At the PBEsol level, Ba₂Sc₂O₅ [P4/mmm] (remark: without LO-TO splitting) shows a highest zone-center phonon frequency of 743 cm-1.
At the vdW-DF2 level, MoVN₂ [P-6] shows a density of states within about 0.4 eV of the Fermi level of 0.555 states/eV per atom.
At the PBEsol level, Sc₂H₂O₂SeS [Pm] shows a static dielectric constant of 12.9.
According to PET-OMAD-S+D3(BJ) (machine-learned potential), BaSbAsO6 [P312] has a volume of 14.5 Å³/atom.
At the HISS level, hcp zirconium shows a density of states within about 0.4 eV of the Fermi level of 0.623 states/eV per atom.
According to PET-MAD-S 1.6 (machine-learned potential), RbNaS [F-43m] has a formation energy of -1.14 eV/atom.
According to r²SCAN, ScBiS₂ [C2/c] (-0.8% uniaxial strain along [010]) (remark: without LO-TO splitting) has a highest zone-center phonon frequency of 357 cm-1.
According to HSE06, Mg₃Sn₃S₂Se₄ [P-3m1] has a computed band gap of 0.00 eV.
According to HSE06, YPb₂SbO₆ [C2/m] (+1.5% shear strain between [001] and [010]) (remark: without LO-TO splitting) has a highest zone-center phonon frequency of 750 cm-1.
According to PBEsol, SrMgCd2Zn2 [P-3m1] has a resistivity times mean free path, ρλ (along c) of 23.82 10⁻¹⁶ Ω m².
At the PBEsol level, lanthanum orthoarsenate [I4₁/amd] (on the lattice of InAsO4) shows a static dielectric constant of 10.6.
According to HSE06, KLiTlTaSe₄ [I222] (remark: doubtful) has a mean electron effective mass of 0.88 m_e.
When unstrained TaPd2 (Immm) is measured, the volume is 15.36 Å³/atom (diffraction). According to HSE06, TaPd₂ [Cmcm] (+0.8% biaxial strain in the (001) plane) (remark: doubtful) has a volume of 15.9 Å³/atom.
According to r²SCAN, Ni8Sn [I4/mmm] (-1.5% biaxial strain in the (001) plane) has a strain normal to the (001) plane of 1.740 %.
According to PET-OMat-S (machine-learned potential), high-pressure clinoenstatite (magnesium metasilicate) [C2/c] (-2.25% biaxial strain in the (001) plane, other dimensions held) has an energy relative to the unstrained cell of 8.636 meV/atom and a mean in-plane stress, positive in tension of -6.302 GPa.
At the HSE06 level, SrMg₅Te₆ [C2/m] shows a density of 4.824 g/cm³, a mean distance to the nearest neighbour of 2.926 Å, a lattice constant a of 7.433 Å, a lattice constant b of 12.90 Å, a lattice constant c of 7.423 Å and a β of the conventional cell of 109.4 °.
At the PET-OMat-S (machine-learned potential) level, niobium diphosphide [C2/m] (+1% biaxial strain in the (001) plane) shows an energy relative to the unstrained cell of 2.467 meV/atom and a mean in-plane stress, positive in tension of 2.279 GPa.
At the HISS level, Sn₂GeSi₉ [P3m1] shows a volume of 22.2 Å³/atom.
At the r²SCAN+rVV10 level, SnTeS₄ [P2/m] shows a volume of 23.9 Å³/atom.
At the PBEsol level, LaRh₂B₂C [I4/mmm] shows a formation energy of -0.61 eV/atom.
According to PET-MAD-S 1.6 (machine-learned potential), RhPtZnCd [Pmmm] has a bulk modulus of 161 GPa.
According to PBEsol, LiMg2NS [P4/mmm] has a formation energy of -1.04 eV/atom.
At the r²SCAN level, Ca₂Zn₃Se₄Te [R3m] shows a formation energy of -1.12 eV/atom.
At the HSE06 level, KAgGeCl₆ [F-43m] shows a computed smallest direct gap of 3.243 eV.
According to PBEsol, Sr₃CaAu [Pm-3m] has a Drude plasma energy (mean over directions) of 2.901 eV, a resistivity times mean free path, ρλ (mean over directions) of 30.80 10⁻¹⁶ Ω m², a Poisson's ratio (Hill average) of 0.276, a longitudinal speed of sound in a polycrystal of 3.122 km/s, a transverse speed of sound in a polycrystal of 1.736 km/s and an elastic Debye temperature of 162.8 K.
At the optB88-vdW level, ordered PbS₀.₆Se₀.₄ [R-3m] (remark: doubtful) shows a hole mass (harmonic mean over directions) of 0.149 m_e.
At the PET-MAD-S 1.6 (machine-learned potential) level, Ca2MgCrO6 [I4/m] shows a volume of 10.7 Å³/atom.
At the OFR2 level, AcBr₂I [Cmcm] shows a hole mass (harmonic mean over directions) of 0.813 m_e.
According to r²SCAN-L, VW₂B₂ [P4/mbm] has a density of states within about 0.2 eV of the Fermi level of 0.454 states/eV per atom.
At the PBEsol level, Zr4ZnSiC2 [P-6m2] shows an elastic constant C33 of 219.4 GPa, an elastic constant C44 of 49.07 GPa, a Poisson's ratio (Hill average) of 0.296, a longitudinal speed of sound in a polycrystal of 5.978 km/s, a transverse speed of sound in a polycrystal of 3.219 km/s and an elastic Debye temperature of 423.0 K.
At the r²SCAN level, Ba₂Cu₂STeSe [Cm] shows a volume of 26.1 Å³/atom.
According to HSE06, TiPdCu [I4mm] (on the lattice of HfPdCu) has a computed band gap of 0.00 eV.